Computed values

Within DFT-PBEsol, CdHfN2 (space group R-3m) is found to have a single-crystal elastic constant C33 of 293.9 GPa, a single-crystal elastic constant C44 of 27.03 GPa and a Voigt-Reuss-Hill Poisson ratio ν_VRH of 0.342.
TiTaGe (space group I4/mmm) was studied in DFT-PBEsol, where its single-crystal elastic constant C33 equals 326.9 GPa, its single-crystal elastic constant C44 equals 56.41 GPa, its unscreened plasma energy averaged over polarisation directions equals 4.101 eV, its ab-plane unscreened plasma frequency equals 4.366 eV, its free-carrier plasma energy in the c direction equals 3.512 eV and its (ρλ)_avg over directions equals 13.68 10⁻¹⁶ Ω m².
TaBiO5 (space group C2/c) was studied in DD-r²SCANH, where its calculated band gap E_g equals 3.77 eV.
ScIn2YN4 (space group C2/m) was studied in DFT (LDA) (remark: doubtful), where its hole effective mass m_h* harmonically averaged over directions equals 0.592 m_0.
MnP-type NiSi (space group Pnma) was studied in DFT-PBEsol, where its volume equals 11.8 Å³ per atom. Experiment gives NiSi (Pnma) a volume of 12.15 Å³/atom (diffraction).
ZrGe5O3 (space group P31m) was studied in DFT-r2SCAN, where its lowest q = 0 optical phonon frequency ν_opt (minus sign if imaginary) equals -40.10 cm-1.
NiAs-type niobium monosulfide was studied in PET-MAD-S 1.6 (machine-learned potential), where its lowest q = 0 optical phonon frequency ν_opt (minus sign if imaginary) equals 140.5 cm-1.
CdY2Ag (space group P4/mmm) was studied in DFT-r2SCAN, where its volume equals 24.9 Å³ per atom.
CoAlRuCu (space group I4/mmm) was studied in PET-OMat-S (machine-learned potential), where its volume equals 12.5 Å³ per atom.
CaPd5 (space group P6/mmm) was studied in WC+SOC, where its electronic DOS in a window of about ±0.2 eV centered on the Fermi energy equals 0.868 states/eV per atom.
Within DFT-PBEsol, YRh3Al2 (space group P6/mmm) is found to have a bulk modulus B_0 of 159 GPa.
MgCdSSe (space group Pmm2) (external pressure of 1 GPa) was studied in DFT-r2SCAN (remark: without LO-TO splitting), where its ω_max(Γ) equals 346 cm-1.
Within DFT-HSE06, LaYGaSi (space group Amm2) is found to have a formation energy per atom of -0.81 eV atom⁻¹.
Within DFT-PBEsol, Sn5Ge2Si3 (space group Imm2) is found to have a bulk modulus B_0 of 56 GPa.
Within DFT-HSE06, BaTiP2S8 (space group P-3) is found to have a formation energy per atom of -0.89 eV atom⁻¹.
In7NP6 (space group I-4m2) was studied in DFT-PBEsol, where its calculated band gap E_g equals 0.18 eV.
Within AM05, AlLa2 (space group C2/c) (remark: doubtful: it includes the strain energy of another functional's geometry) is found to have a formation energy per atom of -0.20 eV atom⁻¹.
NbTiGe2 (space group P2/m) was studied in r²SCAN+SOC, where its formation energy per atom equals -0.37 eV atom⁻¹.
Within DFT-HSE06, NaAg2BiBr6 (space group R3) is found to have a calculated band gap E_g of 3.45 eV.
Within SevenNet-l3i5 (machine-learned potential), MnSc2O (space group R3m) (remark: doubtful: it relaxed to a cell whose proportions differ from the given one's by over 8%; without LO-TO splitting) is found to have an ω_max(Γ) of 349 cm-1.
zinc-blende AlP (space group F-43m) (+1.5% biaxial strain in the (111) plane) was studied in DFT-r2SCAN, where its orientationally averaged refractive index in the long-wavelength limit equals 2.713 and its optical birefringence (extraordinary minus ordinary) equals -0.024. In the lab, unstrained AlP (F-43m) shows a refractive index of 3.03 (near the band-gap wavelength).
Within DFT-HSE06, YbPdLi4 (space group F-43m) is found to have a calculated band gap E_g of 0.00 eV.
Within DFT-PBEsol, CdZnSn2As4 (space group I-4) is found to have a bulk modulus B_0 of 58 GPa.
Within HISS, MgCdHg3Te5 (space group R3m) is found to have a calculated band gap E_g of 0.86 eV.
Within DFT-PBEsol, CaZrP2O8 (space group P-3m1) is found to have a single-crystal elastic constant C33 of 114.0 GPa, a single-crystal elastic constant C44 of 51.60 GPa, a Voigt-Reuss-Hill Poisson ratio ν_VRH of 0.275, a polycrystalline longitudinal elastic wave velocity v_l of 6.574 km s⁻¹, a S-wave velocity of the polycrystalline material of 3.663 km s⁻¹ and a θ_D from elastic constants of 514.7 K.
SrCa2LaNi (space group P4/mmm) was studied in DFT-HSE06, where its electronic DOS in a window of about ±0.2 eV centered on the Fermi energy equals 0.537 states/eV per atom.
Within rSCAN, zinc-blende lithium fluoride is found to have a volume of 10.0 Å³ per atom. Experiment gives LiF (Fm-3m) a volume of 8.17 Å³/atom (diffraction).
Within DFT-PBEsol, SrZn4S5 (space group C2/m) (remark: doubtful) is found to have an ε_∞ (isotropic average) of 8.806 and an orientationally averaged refractive index in the long-wavelength limit of 2.967.
Within DFT-PBEsol, LiCa2SbO (space group P4/mmm) is found to have a volume of 19.4 Å³ per atom.
Within DFT-HSE06, ScSnTe (space group P4/nmm) is found to have a lowest q = 0 optical phonon frequency ν_opt (minus sign if imaginary) of -29.11 cm-1.
SbCrF6 (space group R-3) was studied in DFT-HSE06 (remark: doubtful: it relaxed to a cell whose proportions differ from the given one's by over 8%), where its formation energy per atom equals -2.64 eV atom⁻¹.
VCo2 (space group Immm) (in the WCo2 lattice) was studied in DFT-PBEsol, where its lowest q = 0 optical phonon frequency ν_opt (minus sign if imaginary) equals 145.7 cm-1.